Compound & Symmetry & System & observed & Functional & Remark & Result \\
\hline
AgCuMo$_8$ & P-1 & - & - & EAM (force field) & - & cell volume per atom 15.7 A^3/atom \\
BaGa2As2 & R-3m & - & - & MGGAC & - & m$_e$* 0.40 m₀ \\
chalcopyrite AlCuS$_2$ & I-42d & - & volume 18.38 Å³/atom (diffraction) & mBEEF & - & cell volume per atom 18.5 A^3/atom \\
Na2H2S & C2/c & - & - & r²SCAN & - & m$_e$* 0.44 m₀ \\
AlHgSI & P3m1 & - & - & r²SCAN & - & theoretical E$_{gap}$ 1.11 eV \\
Zr$_2$ScMg & P4mm & - & - & GGA-PBEsol & - & elastic modulus C$_{13}$ 57.03 GPa; elastic modulus C$_{33}$ 85.31 GPa; elastic modulus C$_{44}$ 49.89 GPa; orientationally averaged unscreened plasma frequency 3.095 eV; basal-plane Drude plasma energy ħω_p 3.351 eV; c-axis unscreened plasma energy 2.506 eV \\
CuMgKSe$_2$ & P2/c & - & - & HSE06 & - & theoretical E$_{gap}$ 3.28 eV \\
Cd$_2$MgS$_3$ & P-3m1 & biaxial ε$_∥$ = -0.5%, (0001) plane & - & GGA-PBEsol & without LO-TO splitting & highest phonon wavenumber at q = 0 (without LO–TO splitting) 319 1/cm \\
TaHfN$_2$ & I4$_1$/amd & - & - & r²SCAN & - & cell volume per atom 11.1 A^3/atom \\
InK$_2$CsCl$_6$ & R-3 & - & - & BLYP & - & VRH shear modulus G 5.70 GPa; E$_{Hill}$ 14.80 GPa; elastic modulus C$_{11}$ 21.22 GPa; elastic modulus C$_{12}$ 9.43 GPa; elastic modulus C$_{13}$ 7.48 GPa; elastic modulus C$_{33}$ 19.68 GPa \\
GaPtTiSc & P4mm & - & - & r²SCAN & - & theoretical E$_{gap}$ 0.00 eV \\
Al$_3$Ru$_2$Ti & Pm & - & - & HSE06 & - & electronic density of states near the Fermi level (within about 0.2 eV) 0.252 states/eV per atom \\